Simulation summary

Q: What does HSE06+D3 give for C6H6BFO2 in P2_1/c, No. 14 (biaxial ε∥ = -1%, (010) plane)?
A: The V/N is 9 Å^3/atom.
Experimentally, unstrained C6H6BFO2 (P21/c) has a volume of 9.74 Å³/atom (100 K, diffraction).

Q: What does DFT (PBEsol) give for Na2PdS2 in Cmc21?
A: The mh* (harmonic average over directions) is 1.720 m_e, the GH is 16.57 GPa, the Young's modulus (Voigt–Reuss–Hill average) is 43.95 GPa, the Poisson's ratio (Hill) is 0.327 and the polycrystalline P-wave velocity is 4.200 km s⁻¹.

Task: estimate the vdW-DF-cx result for TaCu6Al5 in Cmmm, No. 65 (biaxial ε∥ = +2.4%, (001) plane).
Answer: density of states within about 0.4 eV of the Fermi energy 0.402 states/eV per atom

Task: estimate the PET-OMat-S (machine-learned potential) result for SrEu2Al6Ge6 in P-31m.
Answer: single-crystal elastic constant C44 32.89 GPa, Poisson's ratio (Hill) 0.260, polycrystalline P-wave velocity 4.513 km s⁻¹, polycrystalline shear wave velocity 2.570 km s⁻¹ and Debye temperature derived from elastic moduli 300.0 K